{"formula": "rhombohedral InGaAl2O6", "sg": "R3", "case": "ordering with R3 symmetry, 88% of pairs unlike", "xc": "MS2", "remark": "doubtful: it includes the strain energy of another functional's geometry", "ΔE relative to the R3 ordered structure (25% unlike pairs) [meV atom⁻¹]": 13.32}
{"formula": "NaLi5As2", "sg": "P3m1", "xc": "PET-OMat-S+D3(BJ) (machine-learned potential)", "lowest zone-center optical phonon frequency (negative if imaginary) [cm⁻¹]": 81.18}
{"formula": "RbBSe3", "sg": "P21/c", "case": "-0.8% biaxial strain in the (100) plane", "xc": "PBE0@PBE", "computed electronic band gap [eV]": 3.25}
{"formula": "hexagonal MnAs", "sg": "P6_3/mmc", "case": "starting from the P63/mmc structure", "xc": "LDA", "volume [Å^3/atom]": 14.0, "expt.": "MnAs (Pnma): volume = 16.73 Å³/atom (diffraction)"}